Computed values

Formula, Space group, Case, Functional, Remark, Result, experiment
SnFe2BaO6, P4/mmm, -, GGA-PBEsol, -, DOS near EF (about ±0.2 eV) 0.405 states/eV per atom; spin polarisation near the Fermi level 5.05 %; largest atomic spin magnetic moment 2.709 μ_B, -
Ga2Li2SSe3, P3m1, -, PBE+D3(BJ), -, average volume per atom 19.5 Å³/atom, -
CdCu2SiSe4, I-4, biaxially strained by +1.2% in the (001) plane, GGA-PBEsol, -, out-of-plane strain ε⊥ for the (001) orientation -1.595 %, -
CdCl2, Ibam, -, HSE06, -, calculated Eg^dir 4.483 eV, "CdCl2 (R-3m): band gap 6.4 eV (single crystal, near-normal-incidence reflectance)"
AlGa6N7, C2/m, at the lattice parameters of Sc6AlN7, GGA-PBE, doubtful: the gap is so narrow that the bands may be crossed or inverted, calculated energy gap 0.10 eV, -
Al6TaNb, C2/m, -, GGA-PBE, -, "⟨dNN⟩ (Nb site, 12-fold coordination) 2.833 Å", -
Sn2SO5, C2/m, on the lattice of Pb2SO5, SCAN, -, hole eff. mass (directional harmonic avg.) 2.462 m0, -
Ga3AsSb2, Imm2, biaxially strained by +0.8% in the (001) plane, MACE-MPA-0 (machine-learned potential), -, ΔE vs. the undeformed cell 0.731 meV/atom; half-trace of the in-plane stress tensor (compression negative) 0.526 GPa, -